DFT results

[HSE06] HfMnO4 in P2/c (remark: not the ground state): theoretical widest band gap in the vicinity of the Fermi level = 2.438 eV, theoretical E_gap (HOMO-LUMO) = 2.438 eV, highest spin moment of any atom = 2.917 μ_B
[r2SCAN+D3(BJ)] Hf2ZrTiSe8 in P2/m, Y substituting for Hf, 1 in 6: theoretical widest band gap in the vicinity of the Fermi level = 0.353 eV, theoretical E_gap (HOMO-LUMO) = 0.000 eV
[HISS+SOC] Ca2LaBiO6 in R-3, S substituting for O, 4.17% S: theoretical widest band gap in the vicinity of the Fermi level = 3.885 eV, theoretical E_gap (HOMO-LUMO) = 3.885 eV
[optB88-vdW] Zr3HfS6Se2 in No. 10, tellurium substituting for selenium, dopant: Te, 12.5%: theoretical widest band gap in the vicinity of the Fermi level = 0.366 eV, theoretical E_gap (HOMO-LUMO) = 0.366 eV
[r2SCAN] stannic selenide, phosphorus substituting for selenium in a sheet, 1 out of 24: theoretical widest band gap in the vicinity of the Fermi level = 1.045 eV, theoretical E_gap (HOMO-LUMO) = 0.000 eV
[CAM-B3LYP] Ag2ScNaCl6 in No. 146: theoretical widest band gap in the vicinity of the Fermi level = 7.646 eV, theoretical E_gap (HOMO-LUMO) = 7.646 eV
[r2SCAN] In3Sc4YN8 in No. 12, oxygen substituting for nitrogen (next to 2 In, 2 Sc and 2 Y), 1 out of 16: theoretical widest band gap in the vicinity of the Fermi level = 1.470 eV, theoretical E_gap (HOMO-LUMO) = 0.000 eV
[HSE06] B5N2P2As in No. 119, selenium substituting for phosphorus, dopant: Se, 10%: theoretical widest band gap in the vicinity of the Fermi level = 0.743 eV, theoretical E_gap (HOMO-LUMO) = 0.000 eV
[r2SCAN] Pb5Mg2S5Se2 in No. 8, neutral vacancy on the selenium sublattice (next to 6 Mg), cell size N_atoms = 42: theoretical widest band gap in the vicinity of the Fermi level = 0.242 eV, theoretical E_gap (HOMO-LUMO) = 0.000 eV
[PBEsol] TaBa3NaO6 in No. 167, bismuth substituting for tantalum, 1 out of 4: theoretical widest band gap in the vicinity of the Fermi level = 2.452 eV, theoretical E_gap (HOMO-LUMO) = 2.452 eV
[DD-PBE0] tetragonal strontium titanium trioxide, zinc substituting for titanium, 1 out of 8: theoretical widest band gap in the vicinity of the Fermi level = 2.933 eV, theoretical E_gap (HOMO-LUMO) = 0.000 eV [lab value: undoped SrTiO3 (perovskite, I4/mcm): band gap 3.22 eV (single crystal, 8 K, photoluminescence)]
[HSE06] HgCuAgGeSe4 in No. 82, neutral vacancy on the selenium sublattice, cell size N_atoms = 32: theoretical widest band gap in the vicinity of the Fermi level = 0.724 eV, theoretical E_gap (HOMO-LUMO) = 0.724 eV
[PBE0] In4GaAl3N8 in Cm: theoretical widest band gap in the vicinity of the Fermi level = 2.658 eV, theoretical E_gap (HOMO-LUMO) = 2.658 eV
[HSE06] Sb2Se2Te in No. 160: theoretical widest band gap in the vicinity of the Fermi level = 0.625 eV, theoretical E_gap (HOMO-LUMO) = 0.625 eV
[PBEsol] Al4In2As3Sb3 in No. 156, tellurium substituting for antimony (site 3 of 3), 1 out of 12: theoretical widest band gap in the vicinity of the Fermi level = 0.311 eV, theoretical E_gap (HOMO-LUMO) = 0.000 eV
[HSE12] Al3GaAs2Sb2 in No. 115: theoretical widest band gap in the vicinity of the Fermi level = 1.793 eV, theoretical E_gap (HOMO-LUMO) = 1.793 eV
[DD-RSH-CAM] SnPb3Se2Te2 in No. 160, neutral vacancy on the tellurium sublattice (next to 6 Pb), cell size N_atoms = 32: theoretical widest band gap in the vicinity of the Fermi level = 0.391 eV, theoretical E_gap (HOMO-LUMO) = 0.391 eV
[HSE06] hexagonal GaInO3, iridium substituting for indium, 1 out of 8: theoretical widest band gap in the vicinity of the Fermi level = 1.619 eV, theoretical E_gap (HOMO-LUMO) = 1.571 eV [lab value: undoped GaInO3 (β-Ga2O3 type, C2/m): band gap 3.3 eV (approximate)]
[r2SCANh] SnHf4Se9Te in No. 8, neutral vacancy on the selenium sublattice (site 9 of 9), cell size N_atoms = 30 (remark: doubtful): theoretical widest band gap in the vicinity of the Fermi level = 0.240 eV, theoretical E_gap (HOMO-LUMO) = 0.240 eV
[mTASK] BeCdSe2 in P-4m2, neutral F interstitial, 32-atom cell: theoretical widest band gap in the vicinity of the Fermi level = 3.294 eV, theoretical E_gap (HOMO-LUMO) = 0.000 eV
[HSE06] discandium trisulfide in No. 70: theoretical widest band gap in the vicinity of the Fermi level = 1.988 eV, theoretical E_gap (HOMO-LUMO) = 1.988 eV [lab value: band gap 2.53 eV (powder, diffuse reflection spectroscopy)]
[HISS] Cs3MoO3F3 in R3, Ta substituting for Mo, 1 in 4: theoretical widest band gap in the vicinity of the Fermi level = 3.723 eV, theoretical E_gap (HOMO-LUMO) = 1.956 eV, total spin magnetic moment of the cell = 1 μ_B, highest spin moment of any atom = 0.365 μ_B
[r2SCAN+D4] Ga3Sr3Si2SbO14 in No. 150, cadmium substituting for gallium, dopant: Cd, 11.1%: theoretical widest band gap in the vicinity of the Fermi level = 3.603 eV, theoretical E_gap (HOMO-LUMO) = 0.412 eV
[LDA] caesium hexachloroniobate(V) in No. 166, tin substituting for niobium, 1 out of 4: theoretical widest band gap in the vicinity of the Fermi level = 1.852 eV, theoretical E_gap (HOMO-LUMO) = 0.000 eV
[LDA] ScRbTe2 in No. 166, antimony substituting for tellurium, 1 out of 14: theoretical widest band gap in the vicinity of the Fermi level = 0.606 eV, theoretical E_gap (HOMO-LUMO) = 0.000 eV
[SOGGA] wurtzite aluminium nitride, gold substituting for aluminum, 1 out of 36: theoretical widest band gap in the vicinity of the Fermi level = 2.638 eV, theoretical E_gap (HOMO-LUMO) = 0.000 eV [lab value: undoped AlN (adamantine, P63mc): band gap 6.2 eV (300 K)]
[r2SCANh] platinous sulfide in No. 84: theoretical widest band gap in the vicinity of the Fermi level = 1.126 eV, theoretical E_gap (HOMO-LUMO) = 1.126 eV [lab value: PtS (P42/mmc): band gap 0.64 eV (thermal gap)]
[PBEsol] lithium niobate-type zinc metagermanate, mercury substituting for zinc, 1 out of 14: theoretical widest band gap in the vicinity of the Fermi level = 1.491 eV, theoretical E_gap (HOMO-LUMO) = 1.491 eV
[RS-DDH] SnCa6O8 in No. 225, gallium substituting for tin, 1 out of 4: theoretical widest band gap in the vicinity of the Fermi level = 3.878 eV, total spin magnetic moment of the cell = 1 μ_B, highest spin moment of any atom = 0.141 μ_B
[HISS] Zn3Cd3S4Se2 in No. 115: theoretical widest band gap in the vicinity of the Fermi level = 2.678 eV, theoretical E_gap (HOMO-LUMO) = 2.678 eV
[HISS] KSrBrI2 in Cmcm, S substituting for Br, 25% S: theoretical widest band gap in the vicinity of the Fermi level = 2.707 eV, theoretical E_gap (HOMO-LUMO) = 2.440 eV, total spin magnetic moment of the cell = 1 μ_B, highest spin moment of any atom = 0.807 μ_B
[r2SCAN] AgCl in R3m, Se substituting for Cl (site 2 of 4), 1 in 16 (remark: doubtful: the moment doesn't fit the electron count, so bands are partly filled on this k-mesh): theoretical widest band gap in the vicinity of the Fermi level = 1.251 eV, theoretical E_gap (HOMO-LUMO) = 0.000 eV [lab value: undoped AgCl (Fm-3m): band gap 3.0 eV]